Simulation summary

| formula | symmetry | system | experimental value | theory | remark | result |
|---|---|---|---|---|---|---|
| AlCa2O6Ta | I4/m, tetragonal | - | - | r2SCAN meta-GGA | - | theoretical band gap 4.60 eV |
| ordered Sn0.75Ge0.25O2 | P2, monoclinic | uniaxial [010] strain of +2%, laterally clamped | - | GGA-PBEsol | - | theoretical smallest direct gap 1.078 eV |
| Cd3NZn | Pm-3m, cubic | - | - | BLYP | - | bulk modulus 66 GPa |
| MoNb | Pm-3m, cubic | - | - | r2SCAN meta-GGA | without LO-TO splitting | highest zone-center phonon frequency 254 cm-1 |
| Si2CGe | I-42d | +0.75% biaxial strain in the (100) plane | - | GGA-PBEsol | without LO-TO splitting | highest zone-center phonon frequency 693 cm-1 |
| SeTe2Zn3 | P3m1, trigonal | (0001) in-plane biaxial strain of +2% | - | GGA-PBEsol | - | hole mass (harmonic mean over directions) 0.222 m_e; energy relative to the unstrained cell 6.524 meV/atom; mean in-plane stress, positive in tension 2.060 GPa |
| ordered HfS1.5Se0.5 | P3m1, trigonal | +1.12% [0001]/[11-20] shear strain | - | DFT-LDA | doubtful | mean electron effective mass 0.54 m_e |
| ClNSr2 | R-3m, rhombohedral | (0001) in-plane biaxial strain of +2% | - | GGA-PBEsol | - | energy relative to the unstrained cell 6.042 meV/atom; mean in-plane stress, positive in tension 2.172 GPa |
| Mg6S7Zn | R-3m, rhombohedral | under uniaxial strain of -1% in the [0001] direction | - | PET-OMat-S+D3(BJ) (machine-learned potential) | - | volume 16.8 Å³/atom |
| PdNi6Al | P4/mmm | +0.8% biaxial strain in the (001) plane | - | GGA-PBEsol | - | volume 11.3 Å³/atom |
| Nb | Fm-3m, cubic | - | Nb (Im-3m): volume = 18.56 Å³/atom (diffraction) | EAM (force field) | - | volume 18.0 Å³/atom |
| TaVO5 | P21/m | - | - | GGA-PBEsol | doubtful | mean electron effective mass 2.97 m_e |
| SeTeW | P-3m1, trigonal | ordered, space group P-3m1, 0% unlike pairs | - | rev-vdW-DF2 | - | volume 22.9 Å³/atom |
| Ba2Co3O5 | Immm, orthorhombic | - | - | PBE+U | - | volume 14.3 Å³/atom |
| ordered NiGe0.125Si0.875 | R3, rhombohedral | - | - | MACE-MPA-0 (machine-learned potential) | - | formation energy -0.42 eV/atom |
| CdH2O2 | P-3m1, trigonal | - | - | PBE+D3(BJ) | - | elastic constant C33 56.91 GPa; elastic constant C44 18.21 GPa |
| Cl4FeNi | Cmmm, orthorhombic | - | - | optB88-vdW | - | density of states within about 0.2 eV of the Fermi level 0.772 states/eV per atom; spin polarisation near the Fermi level -55.56 %; largest spin moment on one atom 3.411 μB |
| 3C-CSi | - | under uniaxial strain of +1.2% in the [001] direction | unstrained CSi (3C (zinc blende), F-43m): highest zone-centre phonon = 797.5 cm⁻¹ (292 K, FTIR reflectance) | DFT-LDA | without LO-TO splitting | highest zone-center phonon frequency 796 cm-1 |
| Cu2GaO4Y | P-3m1, trigonal | at the lattice parameters of ScCu2GaO4 | - | GGA-PBEsol | - | mean electronic relative permittivity 5.961; long-wavelength refractive index (mean over directions) 2.441 |
| N4Sn3 | P31c, trigonal | - | N4Sn3 (γ, spinel, Fd-3m): bulk modulus = 149 GPa (equation of state) | SevenNet-l3i5 (machine-learned potential) | - | bulk modulus 107 GPa |
| ordered W0.5Mo0.5O3 | P21, monoclinic | (001) in-plane biaxial strain of +2.4% | - | PBE0@PBE | - | theoretical smallest direct gap 3.462 eV |
| BaAu2Se2 | I4/mmm | - | - | GGA-PBEsol | - | density 9.796 g/cm³; mean distance to the nearest neighbour 2.874 Å; lattice constant a 4.152 Å; lattice constant c 13.55 Å; mean distance from the Au site to its 4 nearest neighbours 2.760 Å |
| ClIn2P | P-6m2, hexagonal | - | - | rev-vdW-DF2 | - | hole mass (harmonic mean over directions) 1.329 m_e |
| LuLaRu6Si4 | P6/mmm | -2% biaxial strain in the (0001) plane | - | r2SCAN meta-GGA | doubtful | energy relative to the unstrained cell 12.52 meV/atom |
| wolframite-type MgO4W | P2/c, monoclinic | (010) plane strained biaxially by -3%, remaining dimensions unchanged | MgO4W (P2/c): optical gap = 4.17 eV (at an unstated temperature, by ultraviolet–visible spectroscopy, on a sample made by solid-state reaction) | mBJ | - | theoretical band gap 4.26 eV |
| Ba8Bi4FN | C2/m, monoclinic | under uniaxial strain of +1% in the [001] direction | - | DFT-LDA | - | volume 36.3 Å³/atom |
| Ge5Si3 | P3m1 | +2.4% biaxial strain in the (0001) plane | - | r2SCAN meta-GGA | - | lattice constant a 4.030 Å; lattice constant c 25.68 Å; density 4.113 g/cm³; mean distance to the nearest neighbour 2.421 Å; shortest distance from Si to its first shell of neighbours 2.357 Å; longest distance from Si to its first shell of neighbours 2.449 Å |
| C2SiZr | P63mc, hexagonal | - | - | r2SCAN meta-GGA | - | static dielectric constant 17.7 |
| Al2Si2Y | P-3m1, trigonal | uniaxial [1-100] strain of +2.4%, laterally clamped | - | PW91 | - | density of states within about 0.2 eV of the Fermi level 0.325 states/eV per atom |
| WMoN2 | P-3m1 | -0.5% biaxial strain in the (0001) plane | - | GGA-PBE | - | theoretical band gap 0.00 eV |
| ZnAl2O4 spinel | Fd-3m | -2.4% biaxial strain in the (001) plane | unstrained ZnAl2O4 (Fd-3m): volume = 9.44 Å³/atom (diffraction) | GGA-PBEsol | - | volume 9.3 Å³/atom |
| FeNiPt | P3m1, trigonal | (11-20) in-plane biaxial strain of -0.8% | - | MACE-MPA-0 (machine-learned potential) | - | volume 13.1 Å³/atom |